compound, space group, case, functional, remark, result, experiment
(100) Rb2VCl3F surface, #71, slab thickness = 8.4 Å, PBEsol+DMFT, not the ground state, calculated energy gap 3.39 eV, -
VSn2TaSe8, #10, -, PET-OMat-S (machine-learned potential), doubtful: it includes the strain energy of another functional's geometry, E_f -0.49 eV atom⁻¹, -
InAl2AsSb2, Imm2, -, DFT-r2SCAN, -, E_f -0.34 eV atom⁻¹, -
(100) La3Ni7Cu2 surface, #12, slab thickness = 4.1 Å, DFT (LDA), "doubtful: the average over energy may be far from the value at the Fermi level itself, and can even change the other way", D(E) averaged from about 0.2 eV below to about 0.2 eV above E_F 0.952 states/eV per atom, -
Rh3Ni3Cu2Al8, #123, "neutral Rh on the Al site (Rh_Al) (14-fold site), simulation box of 32 atoms", vdW-DF2, -, D(E) averaged from about 0.4 eV below to about 0.4 eV above E_F 0.427 states/eV per atom, -
NaBiZr2O6, #146, -, DFT-HSE06, -, calculated widest gap in the density of states around E_F 4.567 eV; calculated energy of the lowest unoccupied state relative to the highest occupied state 4.567 eV, -
Pt2Cu3, P42/m, "Ga substituting for Pt, 1 in 12", DFT-PBEsol, -, D(E) averaged from about 0.4 eV below to about 0.4 eV above E_F 0.518 states/eV per atom, -
K2O, P42/mnm, -, optB88-vdW, -, cell volume per atom 25.6 Å³/atom, K2O (Fm-3m): volume 22.22 Å³/atom (diffraction)
Au8AgIn2, #71, -, DFT-PBEsol, -, bulk modulus B 134 GPa, -
Y2CoNiO6, #148, -, DFT-HSE06, -, calculated widest gap in the density of states around E_F 2.435 eV; calculated energy of the lowest unoccupied state relative to the highest occupied state 0.000 eV; maximum site-projected spin moment 1.247 Bohr magnetons, -
Mn2Ga2Se5, -, 2D slab, optB86b-vdW, not the ground state, D(E) averaged from about 0.4 eV below to about 0.4 eV above E_F 0.270 states/eV per atom; spin polarization ratio near the Fermi energy -4.67 %; maximum site-projected spin moment 4.202 Bohr magnetons, -
La2CN3Cl, #65, -, DFT-HSE06, -, a-axis lattice constant 9.640 Å; unit-cell edge length b 13.41 Å; cell parameter along the c axis 3.942 Å, "a = 13.391, b = 9.634, c = 3.957 Å (single crystal, 293 K, single-crystal X-ray diffraction, on the paper's own axes)"
ZrRhZnIn, F-43m, "neutral Zn vacancy, 32-atom cell, from the pure elements", DFT-HSE06, doubtful: it includes the strain energy of another functional's geometry, energy of formation 0.46 eV, -
NbVIr6, #187, -, r2SCAN+SOC, -, cell volume per atom 14.3 Å³/atom, -
Be3Nb, #166, -, r2SCAN+D3(BJ)-ATM, -, D(E) averaged from about 0.4 eV below to about 0.4 eV above E_F 0.282 states/eV per atom, -
(11-20) Pt2AgCu4 surface, #160, slab thickness = 4.0 Å, DFT-r2SCAN, -, D(E) averaged from about 0.2 eV below to about 0.2 eV above E_F 0.685 states/eV per atom, -